Crystal & Space group & observed & Theory & Remark & Result \\
\hline
Cs3AuGe4 & Pmmn & - & r2SCAN shifted to the HSE06 gap & - & refractive index at 589 nm for light polarized along a 3.08; index of refraction along b at a wavelength of 589 nm 3.07; c-axis refractive index at 589 nm 4.02 \\
C1 Ge1 Hf3 N1 & P-3m1, No. 164 & - & DFT-r2SCAN & - & bulk resistivity times mean free path along the axis where the product is largest 22.2 ×10⁻¹⁶ Ω m² \\
Cs3 Gd1 P2 S8 & P21, No. 4 & - & r2SCAN+rVV10 & - & V/N 28 Å³/atom \\
CaIr2In3 & Cmcm & - & DFT-r2SCAN & - & lightness (L*) 75; colour parameter a* 2; CIE 1976 b* coordinate 9; C* (CIELAB color) 9 \\
Hf2GaSb3 & P-4m2 & - & DFT-r2SCAN & metallic, and in good metals electrons carry most of the heat & electronic part of the thermal conductivity at 300 K derived from the electrical resistivity via the W–F law 25 W m⁻¹ K⁻¹; bulk/shear modulus ratio 1.52; longitudinal elastic wave velocity (v_l) 4.37 km/s; shear wave velocity 2.59 km/s; average sound velocity 2.87 km/s; characteristic Debye temperature Θ 304 K; minimum lattice contribution to the thermal conductivity 0.67 W m⁻¹ K⁻¹ \\
As1 Se2 Zr6 & Pnnm, No. 58 & - & DFT-r2SCAN & - & mean Bader basin volume V_Bader of Zr 18.5 Å3; mean Bader basin volume V_Bader of As 24.0 Å3; mean Bader basin volume V_Bader of Se 23.9 Å3 \\
Cl4 K1 Sc1 & Pbcn, No. 60 & - & r2SCAN+rVV10 & - & mean Bader basin volume V_Bader of K 21.8 Å3; mean Bader basin volume V_Bader of Sc 9.7 Å3; mean Bader basin volume V_Bader of Cl 34.7 Å3 \\
Ag5 Al3 & C2/m, No. 12 & - & DFT-r2SCAN & - & elastic constant C11 126 GPa; elastic constant C12 92.8 GPa; elastic constant C13 92.7 GPa; elastic constant C22 165 GPa; elastic constant C23 63.3 GPa; elastic constant C33 167 GPa \\
Cl6 Hg1 Pu1 Tl2 & R3, No. 146 & - & r2SCAN+U & - & hull distance 153 meV/atom; D_calc 4.69 g/cm3 \\
Mg5 Mn1 Se6 & C2/m, No. 12 & - & DFT-r2SCAN & - & shear modulus of elasticity 45.3 GPa; Young's modulus 111 GPa; Poisson's ratio ν 0.22; D_calc 4.40 g/cm3; modulus of hydrostatic compression 67.2 GPa; universal anisotropy factor A_U 0.00 \\
Mg4 Rh1 Y1 & Pmma, No. 51 & - & DFT-r2SCAN & - & imaginary dielectric function ε_2 (interband only) at 0.5 eV 95; imaginary dielectric function ε_2 (interband only) at 0.75 eV 61; imaginary dielectric function ε_2 (interband only) at 1 eV 43; imaginary dielectric function ε_2 (interband only) at 1.25 eV 26; imaginary dielectric function ε_2 (interband only) at 1.5 eV 18; imaginary dielectric function ε_2 (interband only) at 2 eV 14 \\
Hf1 N2 Sc1 & R-3m, No. 166 & - & DFT-r2SCAN & - & bulk resistivity times mean free path along the axis where the product is largest 11.2 ×10⁻¹⁶ Ω m² \\
Ba3 O9 Sc4 & R-3m, No. 166 & - & DFT-HSE06 & - & calculated direct band gap 5.25 eV; calculated band gap with SOC 4.95 eV \\
ordered Ga0.5Al1.5O3 & P-1, No. 2 & Ga0.5Al1.5O3 (alloy, R-3c): band gap 7.88 eV (film, XPS energy-loss onset) & DFT-HSE06 & - & calculated band gap 5.8 eV \\
B4 Hf1 V1 & Immm, No. 71 & - & DFT-r2SCAN & - & 400–700 nm absorption cross section per volume of a sphere in water in the small-particle limit 15 μm²/μm³; 700–1350 nm absorption cross section per volume of a sphere in water in the small-particle limit 5.7 μm²/μm³ \\
Ac1 Ca2 N1 Sn1 & P4/mmm, No. 123 & - & r2SCAN+rVV10 & - & imaginary dielectric function ε_2 (interband only) at 0.5 eV 12; imaginary dielectric function ε_2 (interband only) at 0.75 eV 9.8; imaginary dielectric function ε_2 (interband only) at 1 eV 8.0; imaginary dielectric function ε_2 (interband only) at 1.25 eV 7.5; imaginary dielectric function ε_2 (interband only) at 1.5 eV 7.5; imaginary dielectric function ε_2 (interband only) at 2 eV 8.0 \\